HSE06 predicts that Sr2MgCd3Sb2Bi2 (space group Cm) has a lattice parameter along the a axis of 17.90 Å, a lattice constant b of 4.796 Å, a c of 8.286 Å, a density of 6.309 g/cc, a nearest-neighbor distance averaged over all atoms of 3.013 Å and a ∠(a, c) of the conventional cell of 117.5 °. LDA predicts that Ge2HfSiO8 (space group Pmmm) has a directional harmonic mean hole mass ⟨1/mh*⟩⁻¹ of 1.694 mₑ. LAK predicts that Zr4HgC2Bi (space group P-6m2) has a density of states within about 0.2 eV of the Fermi energy of 0.492 states/eV per atom. GGA-PBEsol predicts that Fe5Pt4Mn (space group P4/mmm) has a total magnetic moment per atom of 1.8 Bohr magnetons per atom. r²SCAN predicts that CuC4N6 (space group P42/mnm) (in the MnC4N6 lattice) has an elastic modulus C44 of 10.31 GPa, a maximum local spin moment of 0.710 μB and an isotropic Poisson ratio (VRH) of 0.241. Experiment gives unstrained CuC4N6 (Pnnm) an ordered moment of 1.05 μB (powder, for Cu). HSEsol predicts that Rb2LaReN4 (space group I-4) has a theoretical VBM–CBM gap of 2.8 eV. GGA-PBEsol predicts that BaSi7P10 (space group P1) ((001) biaxial strain, ε = +1.6%) has a theoretical VBM–CBM gap of 0.7 eV. GGA-PBEsol gives HgPb2Sn3Te5Se (space group Cm) an average volume per atom of 31 A^3/atom. GGA-PBEsol gives the yttrium scandium arsenide YSc2As3 (space group I4/mmm) (in the YSc2Sb3 lattice) a density of states within about 0.2 eV of the Fermi energy of 0.122 states/eV per atom, a Hill-averaged shear modulus GH of 32.47 GPa, an isotropic Young's modulus in the Voigt–Reuss–Hill (VRH) scheme of 73.71 GPa, an elastic modulus C11 of 80.63 GPa, an elastic modulus C12 of 6.76 GPa and an elastic modulus C13 of 15.23 GPa. HSE06 predicts that the sodium gallium telluride Na3GaTe4 (space group I-42m) has a density of states within about 0.2 eV of the Fermi energy of 0.672 states/eV per atom. HSE06+D3 predicts that the hafnium tin selenide HfSn4Se10 (space group P-3m1) (uniaxially strained by -1.5% along [1-100]) has a theoretical lowest direct band-gap energy E_dir of 1.681 eV, a total energy per atom referenced to zero strain of 1.569 meV/atom and a uniaxial stress (tension positive) of -1.617 GPa. HSE06 predicts that the lead mercury zinc telluride Pb2HgZn2Te5 (space group R3m) (in the Cd2HgZn2Te5 lattice) has a theoretical VBM–CBM gap of 0.5 eV. r²SCAN predicts that GeTi2C2Sn (space group I-4m2) (on the lattice of GeSi2C2Sn) has a density of states within about 0.2 eV of the Fermi energy of 0.221 states/eV per atom. GGA-PBEsol gives Cd2SnGeP4 (space group Fmm2) an average volume per atom of 24 A^3/atom. r²SCAN predicts that the magnesium aluminum boride MgAl2B6 (space group P6/mmm) has a formation enthalpy of -0.1 eV atom⁻¹. GGA-PBEsol predicts that R-Nb2O5 ((010) biaxial strain, ε = +2%) has an average volume per atom of 14 A^3/atom. Experiment gives unstrained Nb2O5 (C2/m) a volume of 14.64 Å³/atom (diffraction).